First-principles data

chalcopyrite MgSnP2; hybrid DFT (HSE06); calculated least direct gap: 2.14 eV; calculated band gap with spin-orbit coupling: 2.13 eV
ilmenite-type NaNbO3 (R-3); hybrid DFT (HSE06); calculated least direct gap: 5.77 eV; density: 4.22 g/cm³; energy above competing phases: -61 meV/atom; vs measured: NaNbO3 (Pbcm): smallest direct gap 4.45 eV (295 K, spectroscopic ellipsometry); NaNbO3 (orthorhombic, Pbcm): density 4.55 g/cm³
HgAu2GeTe2Se2 (C2); HSE06+D3; calculated least direct gap: 1.75 eV; calculated band gap with spin-orbit coupling: 1.45 eV; density: 8.55 g/cm³; energy above competing phases: 108 meV/atom
AgCdGaTe3 (Cm, No. 8); hybrid DFT (HSE06); calculated least direct gap: 0.71 eV; calculated band gap with spin-orbit coupling: 0.56 eV